Within DFT (LDA), monoclinic MgCd$_{2}$Hg$_{2}$S$_{2}$Te$_{3}$ (Cm, no. 8) is found to have a volume per atom of 28.7 A^3/atom.
Within DFT-PBE, the (10-10) surface of TiZr2N3 (P-3m1) (8.3 Å film) is found to have a specific surface energy of 2.53 J m⁻².
Within MACE-MPA-0+D3(BJ) (machine-learned potential), a sheet of ZrSSe (P3m1) (4 layers) is found to have a cleavage energy E$_{cl}$ of 0.45 J m⁻².
Experiment gives WO3 (P21/c) a formation enthalpy of -201.45 kcal/mol (298 K, yellow form). Within DFT-PBE, hexagonal WO$_{3}$ (P6/mmm, no. 191) is found to have a ΔE$_{f}$ of -2.21 eV atom⁻¹.
A boron atom occupying a carbon lattice site (BC) in hexagonal HfNbCN (P$\bar{6}$m2, no. 187) (1 out of 8) was studied in SevenNet-l3i5 (machine-learned potential), where its substitution energy E$_{sub}$ equals 0.19 eV.
Within DFT-PBEsol, monoclinic NaLi$_{5}$ZnGa$_{2}$ (Cm, no. 8) is found to have an average distance between Na and its 10 nearest neighbours of 3.108 Å and an average distance between Li and its 10 nearest neighbours of 2.948 Å.
The (11$\bar{2}$0) surface of rhombohedral SrCaSTe (R3m, no. 160) (11.0 Å thick film) was studied in DFT-PBE, where its avg. NN distance r$_{NN}$ equals 2.920 Å, its film thickness (nucleus to nucleus) equals 9.360 Å and its minimum interatomic distance equals 2.779 Å.
Within DFT-PBEsol, a (100) surface slab of PdAg$_{3}$ (~10 Å thick) is found to have a density of states within about 0.2 eV of the Fermi energy of 0.293 states/eV per atom.
The (001) surface of rock-salt ScS (Fm$\bar{3}$m, no. 225) (7.7 Å thick film) was studied in DFT (LDA) (remark: doubtful: it includes the strain energy of another functional's geometry), where its specific surface energy equals 0.73 J m⁻².
A sheet of α-SnO (P4/nmm) (3 layers) was studied in DFT (LDA), where its cleavage energy E$_{cl}$ equals 0.57 J m⁻².
Within DFT-PBEsol, RbO3I (R3m) is found to have a highest Gamma-point phonon wavenumber of the calculated cell of 759.1 cm⁻¹.
cubic Y$_{3}$ScPt$_{4}$Bi$_{4}$ (P$\bar{4}$3m, no. 215) was studied in DFT (LDA), where its enthalpy of mixing ΔH$_{mix}$ from the F$\bar{4}$3m end members YPtBi and ScPtBi equals 6.089 meV/atom.
Within DFT-r2SCAN, the (11$\bar{2}$0) surface of hexagonal CaCuP (P6$_{3}$/mmc, no. 194) (6.1 Å thick film) (remark: doubtful: it includes the strain energy of another functional's geometry) is found to have a specific surface energy of 1.26 J m⁻².
Within optB88-vdW, a nickel atom occupying a lithium lattice site (NiLi) in monoclinic Li$_{2}$CoTiO$_{4}$ (C2/m, no. 12) (25% Ni-doped) is found to have a cell spin magnetic moment of 7 μ_B and a largest local spin magnetic moment μ$_{spin}$ of 2.289 μ_B.
Within DFT-PBE, monoclinic Co$_{2}$CuAu$_{3}$In$_{6}$ (P2/m, no. 10) is found to have a ΔE$_{f}$ of -0.02 eV atom⁻¹.
The (11$\bar{2}$0) surface of rhombohedral NiHg$_{2}$CdPb$_{2}$ (R$\bar{3}$m, no. 166) (4.6 Å thick film) was studied in DFT-PBE (remark: doubtful: it includes the strain energy of another functional's geometry), where its specific surface energy equals 0.65 J m⁻².
The (001) surface of C54 TiSi2 (Fddd) (6.4 Å film) was studied in PET-MAD-S 1.6 (machine-learned potential), where its specific surface energy equals 1.97 J m⁻².
Within DFT-r2SCAN, a 2D sheet of monoclinic TiSnS$_{2}$Se$_{2}$ (C2/m, no. 12) (number of layers: 2) is found to have a density of states within about 0.2 eV of the Fermi energy of 0.189 states/eV per atom.
Within WC, an antimony atom occupying a tellurium lattice site (SbTe) (site 2 of 3) in trigonal Cd$_{4}$SeTe$_{3}$ (P3m1, no. 156) (16.7% Sb-doped) (remark: doubtful) is found to have a cell spin magnetic moment of 0.176 μ_B and a largest local spin magnetic moment μ$_{spin}$ of 0.121 μ_B.
Within optB88-vdW, the (101) surface of SrNi2Ge2 (I4/mmm) (11.5 Å film) (remark: doubtful: it includes the strain energy of another functional's geometry) is found to have a specific surface energy of 1.12 J m⁻².
Within DFT-r2SCAN, a silicon atom occupying an aluminum lattice site (SiAl) in tetragonal AlBN$_{2}$ (P$\bar{4}$m2, no. 115) (1 out of 8) is found to have a substitution energy E$_{sub}$ of 2.40 eV.
As measured, Si (Fd-3m) has a band gap of 1.11 eV (diamond structure). Within rSCAN, diamond cubic Si is found to have a calculated energy band gap of 0.77 eV.
A neutral indium-site vacancy (VIn) (next to 2 As and 2 P) in orthorhombic In$_{4}$P$_{2}$AsSb (Amm2, no. 38) (32-atom supercell) was studied in DFT-r2SCAN, where its mean outward displacement of first-shell atoms from the defect site equals -0.199 Å and its largest host-atom relaxation distance equals 0.285 Å.
Within DFT-PBE, orthorhombic Ba$_{2}$ScTaO$_{6}$ (Amm2, no. 38) is found to have a mean clamped-ion dielectric constant of 4.905.
The (100) surface of GaAl (Aem2) (18.3 Å film) was studied in DFT-PBE, where its specific surface energy equals 0.66 J m⁻².
The (110) surface of cubic Li$_{2}$PdAl (F$\bar{4}$3m, no. 216) (8.6 Å thick film) was studied in DFT-r2SCAN, where its calculated energy band gap equals 0.00 eV.
monoclinic In$_{2}$AsP (Cm, no. 8) was studied in DFT-PBE, where its volume per atom equals 27.8 A^3/atom.
Within SevenNet-0 (machine-learned potential), Mg2CdZn3O6 (R3) is found to have an aggregate shear-wave velocity V$_{S}$ of 2.797 km s⁻¹ and an elastic-constant Debye temperature T$_{D}$ of 398.2 K.
Neutral tellurium on the antimony site (TeSb) in a sheet of Sb$_{2}$Te$_{3}$ (35-atom supercell) was studied in DFT-PBE, where its calculated largest gap near E$_{F}$ equals 0.508 eV and its calculated gap between the highest occupied and lowest unoccupied levels equals 0.000 eV.
Within DFT (LDA), tetragonal Ta$_{2}$Si (I4/mcm, no. 140) is found to have a density of states within about 0.2 eV of the Fermi energy of 0.549 states/eV per atom.
In the lab, SnSe (alpha phase monolayer, staggered black-phosphorus type, Pnma) shows a band gap of 2.12 eV (monolayer, film, 4.2 K, scanning tunneling spectroscopy). A sheet of α-SnSe (Pnma) (1 layer) was studied in HSE06@PBE, where its calculated energy band gap equals 1.46 eV.
When undoped LiZnPS4 (I-4) is measured, the optical gap is 3.38 eV (at an unstated temperature). Within DFT-HSE06, a germanium atom occupying a phosphorus lattice site (GeP) in tetragonal LiZnPS$_{4}$ (I$\bar{4}$, no. 82) (1 out of 5) is found to have a calculated largest gap near E$_{F}$ of 3.741 eV, a calculated gap between the highest occupied and lowest unoccupied levels of 0.000 eV, a cell spin magnetic moment of 0.993 μ_B and a largest local spin magnetic moment μ$_{spin}$ of 0.111 μ_B.